DFT results

crystal	space group	case	method	remark	result	observed
K2NiF4-type Sr$_{2}$VO$_{4}$(001) surface	-	12.8 Å film	PBE	-	mean NN distance 2.129 angstrom; separation of the film's two opposite outermost atomic planes 10.38 angstrom; shortest interatomic contact 1.915 angstrom	-
trigonal beryllium dibromide	P3$_{1}$21, trigonal	Au$_{\mathrm{Be}}$ center, 1 in 9	WC	doubtful: it includes the strain energy of another functional's geometry	energy of substitution 3.44 eV	-
α-stannous sulfide(110) surface	Pnma, orthorhombic	7.6 Å film	PBE	-	IP 5.15 eV	SnS (Pnma): ionisation energy 4.71 eV (single crystal, 300 K, XPS)
orthorhombic MnCoSi(100) surface	Pnma, orthorhombic	11.4 Å film	LDA	doubtful: it includes the strain energy of another functional's geometry	surface energy per unit area 2.88 J m⁻²	-
α-lithium aluminium oxide	R-3m, rhombohedral	-	SevenNet-0+D3(BJ) (machine-learned potential)	-	V/N 8.0 A^3/atom	LiAlO2 (P41212): volume 10.52 Å³/atom (diffraction)
trigonal PbZrBr$_{6}$	P312, trigonal	-	LDA	-	calculated band gap 2.53 eV	-
alpha′-CoFe(110) surface	-	4.0 Å film	PBE	doubtful	D(E$_{F}$) 0.742 states/eV per atom	-
PaPt3	P63/mmc	(0001) surface, 10.1 Å film	r2SCAN+SOC	-	calculated band gap 0.00 eV	-